First-principles data

When Sr3AlGaAs4 in C2, no. 5 is calculated with PET-OMAD-S+D3(BJ) (machine-learned potential), the mean atomic volume is 25.2 Å³/atom.

When Cs2WOBrCl4 in I4mm, no. 107 is calculated with DFT-PBEsol, the mean atomic volume is 29.5 Å³/atom.

We ran DFT-r2SCAN on SrLaGa2 in P21/m and found that its mean atomic volume is 29.6 Å³/atom.

We ran DFT-r2SCAN on antiperovskite Ba3SnO in Pm-3m, no. 221 and found that its mean atomic volume is 32.7 Å³/atom. In the lab, it shows a volume of 32.34 Å³/atom (diffraction).